Computed values

Cd4Zn2Se3STe2 [#5]; r²SCAN; average volume per atom: 28 Å^3/atom
CsCl-type VRu; r²SCAN; ΔE_f: -0.3 eV/atom
V3Zn6Al2Ga [C2/m], -2.25% biaxial strain in the (001) plane; GGA-PBEsol (remark: without LO-TO splitting); highest phonon wavenumber at q = 0 (without LO–TO splitting): 390 cm-1
CaLaRu4P4 [#65]; DFT-LDA; computed band-gap energy: 0.0 eV
KNa2AuO2 [#58]; r²SCAN; average volume per atom: 18 Å^3/atom; vs experiment: volume 18.71 Å³/atom (diffraction)
wurtzite ZnSe [P63mc], +2% biaxial strain in the (11-20) plane; PBEsol+D3; average volume per atom: 22 Å^3/atom; vs experiment: unstrained ZnSe (P63mc): volume 22.39 Å³/atom (diffraction)
Cs3RbPd2Te4 [#5], at 1 GPa; r²SCAN (remark: doubtful); static k value: 9
In4Sb3P [#8], ε_[001] = -1%, uniaxial; r²SCAN; energy relative to the unstrained structure: 0.564 meV per atom; longitudinal stress in uniaxial tension (+) or compression (−): -0.590 GPa
CdZn2Te3 [#9], (001) in-plane biaxial strain of +1.5%; DFT-LDA; average volume per atom: 30 Å^3/atom
In3GaSb4 [#166]; revTPSS; density of states within about 0.2 eV of the Fermi energy: 0.620 states/eV per atom
Sc2InGaN4 [Cmmm], +2.4% biaxial strain in the (100) plane; GGA-PBEsol; computed minimum direct energy gap: 0.281 eV
MgHgTe2 [#122]; HSE (remark: without LO-TO splitting); highest phonon wavenumber at q = 0 (without LO–TO splitting): 254 cm-1
Ta5V [#123]; r²SCAN; average volume per atom: 17 Å^3/atom
CsIO3 (cesium iodate) [#31]; PBE0-1/3+SOC; average volume per atom: 21 Å^3/atom; vs experiment: CsIO3 (R3m): volume 20.37 Å³/atom (296 K, diffraction)
AuCu2Zn [#119]; DFT-LDA; average volume per atom: 13 Å^3/atom
ZnN6 [#5]; DFT-LDA (remark: doubtful: it includes the strain energy of another functional's geometry); ΔE_f: 0.1 eV/atom; vs experiment: ZnN6 (phase not stated): formation enthalpy 52 kcal/mol (298.15 K)
Sr2CuO2F2 [#139]; MS-B86bl; computed band-gap energy: 0.0 eV
MgZn2O3 [Cc]; r²SCAN; average bond length from Zn to its 4 closest atoms: 1.976 Å
Hf2ZrRh [#123]; GGA-PBEsol (remark: without LO-TO splitting); highest phonon wavenumber at q = 0 (without LO–TO splitting): 189 cm-1
CoPdAg2In [P3m1], +1.6% biaxial strain in the (0001) plane; DFT-LDA; density of states within about 0.2 eV of the Fermi energy: 1.365 states/eV per atom; degree of spin polarisation around E_F: -72.72 %; largest atomic spin magnetic moment: 1.725 Bohr magnetons
L12 PtNi3 [#221]; PET-OMat-S (machine-learned potential) (remark: without LO-TO splitting); highest phonon wavenumber at q = 0 (without LO–TO splitting): 255 cm-1
CaMg [#221]; BLYP; density of states within about 0.2 eV of the Fermi energy: 0.881 states/eV per atom; average band velocity magnitude at E_F: 5.422 10⁵ m/s; orientationally averaged unscreened plasma frequency: 5.335 eV; directionally averaged resistivity–mean free path product: 11.79 10⁻¹⁶ Ω m²
BaPtZn2 [#166]; TM; density of states within about 0.2 eV of the Fermi energy: 0.567 states/eV per atom; average band velocity magnitude at E_F: 4.982 10⁵ m/s
FrRbKNaOBr2 [#44]; HSE; computed band-gap energy: 2.5 eV
Zr2Mg [#139]; GGA-PBEsol; density of states within about 0.2 eV of the Fermi energy: 0.782 states/eV per atom; average band velocity magnitude at E_F: 3.313 10⁵ m/s; orientationally averaged unscreened plasma frequency: 3.903 eV; free-carrier plasma energy in the ab plane: 4.159 eV; c-axis Drude plasma frequency: 3.331 eV; directionally averaged resistivity–mean free path product: 14.80 10⁻¹⁶ Ω m²
Ti2MoB2 [#127]; GGA-PBEsol; ΔE_f: -0.7 eV/atom
LaAg5 [#216]; mBEEF; ΔE_f: -0.2 eV/atom
Cs2Y2S3Te [#156], (0001) in-plane biaxial strain of -1.5%; GGA-PBEsol; energy relative to the unstrained structure: 3.548 meV per atom; ⟨σ_∥⟩ (tension positive): -1.287 GPa
Mo2Ru2CN [#44]; GGA-PBEsol (remark: without LO-TO splitting); highest phonon wavenumber at q = 0 (without LO–TO splitting): 647 cm-1
CaSnP2O8 [#12]; GGA-PBEsol; electron band mass: 0.66 m_e
Re2GaC [#194]; rSCAN; density of states within about 0.2 eV of the Fermi energy: 0.757 states/eV per atom
YTiIrZn [#216], keeping the YScIrZn lattice; HSE; computed band-gap energy: 0.0 eV